DFT results

PBE gives RhPtPb4 (space group I422) a density of states within about 0.4 eV of the Fermi energy of 0.588 states/eV per atom, a G_H of 23.00 GPa, a polycrystalline Young's modulus (Hill) of 62.70 GPa, an elastic tensor component C11 of 117.5 GPa, an elastic tensor component C12 of 54.84 GPa and an elastic tensor component C13 of 55.12 GPa. PBEsol gives ordered Sc0.5Al0.25In0.25N (space group Pmm2) a density of 5.471 g/cm³, a mean distance to the closest neighbouring atom of 2.168 Å, a unit-cell edge length a of 3.138 Å, a lattice parameter b of 4.472 Å, a c of 6.224 Å and an average distance from In to its 6 nearest neighbors of 2.250 Å. PET-MAD-S 1.6 (machine-learned potential) gives TiRh(11-20) surface (space group P-6m2) (7.1-Å-thick slab) a surface energy of 2.2 J m-2. r²SCAN gives HfMoN2(11-20) surface (space group P-6m2) (5.9-Å-thick slab) a surface energy of 2.4 J m-2. PBEsol predicts that hexagonal nickel selenide(10-10) surface (15.8-Å-thick slab) has a surface energy of 0.7 J m-2. r2SCAN+rVV10 predicts that a sheet of ordered W0.5Mo0.5Se0.5Te1.5 (space group P21/m) (2L) has a calculated direct gap E_g,dir of 1.229 eV. WC predicts that Ta3CN2(010) surface (space group Amm2) (9.0-Å-thick slab) has a work function φ of 4.3 eV. PBE gives the (110) surface of CuTe (space group Fm-3m) (5.7 Å film) a density of states within about 0.2 eV of the Fermi energy of 0.746 states/eV per atom. rev-vdW-DF2 gives a sheet of NiP2SnSe6 (space group C2) (1 layer thick) (remark: doubtful) a work function φ of 5.2 eV. MS2 predicts that fcc copper has an average volume per atom of 11 Å³/atom. Experiment gives Cu (Fm-3m) a volume of 11.49 Å³/atom (180 K, diffraction). PBEsol gives the (110) surface of CoCu3 (space group P4/mmm) (3.5 Å film) a surface energy of 2.0 J m-2. RPBE gives the (010) surface of WP2 (space group Cmc21) (5.6 Å film) a work function φ of 5.0 eV. RPBE gives Ti2TaAl3(110) surface (space group Pmmm) (9.2-Å-thick slab) a calculated band gap E_g of 0.0 eV. rVV10 gives a sheet of MnFeP2Te6 (space group R3) (2L) a work function φ of 4.7 eV. r2SCAN+SOC predicts that a (100) film of TaWGe2Si2 (ca. 8 Å thick, in the ordered crystal's own setting) has a work function φ of 4.4 eV. WC predicts that NbMoB4 (space group P6/mmm) has a density of states within about 0.4 eV of the Fermi energy of 0.382 states/eV per atom. HSE06 gives S substituting for N (site 4 of 6) in Al3B5N8 (space group Cm) (substitution level 1/16) a calculated E_LUMO − E_HOMO of 1.387 eV, a M_tot per cell of 1 Bohr magnetons and a largest local spin magnetic moment μ_spin of 0.124 Bohr magnetons. PBEsol predicts that the (0001) facet of quartz (silica) (space group P3221) (9.1-Å-thick slab) has an E_vac − E_CBM of 4.8 eV. Experimentally, SiO2 (amorphous) has an electron affinity of 0.9 eV (300 K, approximate). PW91 gives potassium sulphide(111) surface (space group Fm-3m) (4.3-Å-thick slab) an IP of 3.2 eV. r²SCAN gives a neutral Al-site vacancy (next to 8 Al, 2 Nb and 2 W) in NbWAl6 (space group P4/mmm) (supercell size: 32 atoms) an avg. 1NN radial relaxation around the defect (+ outward, − inward) of -0.054 Å and a maximum host-atom displacement Δr_max of 0.134 Å. r²SCAN gives In5GaAsSb5 (space group Cm) a density of 5.564 g/cm³, a mean distance to the closest neighbouring atom of 2.734 Å, a unit-cell edge length a of 19.71 Å, a lattice parameter b of 4.539 Å, a c of 9.106 Å and a conventional-cell β of 103.4 degrees. PBEsol predicts that MnP-type nickel monosilicide(100) surface (10.3-Å-thick slab) has a mean distance to the closest neighbouring atom of 2.263 Å, a film thickness t from the outermost nuclear positions of 9.319 Å and a shortest nearest-neighbor distance of 2.223 Å. PBE gives Ti3CN2 (space group P-3m1) a density of states within about 0.2 eV of the Fermi energy of 0.385 states/eV per atom, a G_H of 191.4 GPa, a polycrystalline Young's modulus (Hill) of 463.9 GPa, an elastic tensor component C11 of 518.2 GPa, an elastic tensor component C12 of 137.6 GPa and an elastic tensor component C13 of 149.9 GPa. PBEsol+D3(BJ) predicts that Cs2HF(11-20) surface (space group R-3m) (8.8-Å-thick slab) (remark: doubtful: it includes the strain energy of another functional's geometry) has a surface energy of 0.3 J m-2. PBEsol gives ordered ZnS0.6Se0.2Te0.2 (space group Imm2) a formation energy from the elements of -0.7 eV/atom. PET-MAD-S 1.6 (machine-learned potential) gives K substituting for Cs (10-fold site) in Cs2P3 (space group Fmmm) (substitution level 1/12) a substitution energy of 0.2 eV. PET-OMAD-S (machine-learned potential) gives the (100) surface of CoNiSi2 (space group Pmn21) (4.8 Å film) a surface energy of 2.3 J m-2. PBE gives WMo2 (space group Fmmm) (remark: doubtful: it includes the strain energy of another functional's geometry) a formation energy from the elements of 0.0 eV/atom. LDA predicts that ordered Cd0.5Hg0.5S0.5Se0.5(11-20) surface (space group P3m1) (6.4-Å-thick slab) has an IP of 6.1 eV. MACE-MPA-0 (machine-learned potential) predicts that GeSiCSn (space group R3m) has an average volume per atom of 19 Å³/atom. PBE+rVV10L gives hafnium silicon telluride (space group P4/nmm) a density of states within about 0.4 eV of the Fermi energy of 0.230 states/eV per atom. PBEsol gives GaSbSeTe2 (space group Imm2) a unit-cell edge length a of 4.132 Å, a lattice parameter b of 5.990 Å, a c of 21.43 Å, a density of 6.582 g/cm³, a mean distance to the closest neighbouring atom of 2.890 Å and an average distance from Se to its 6 nearest neighbors of 3.009 Å.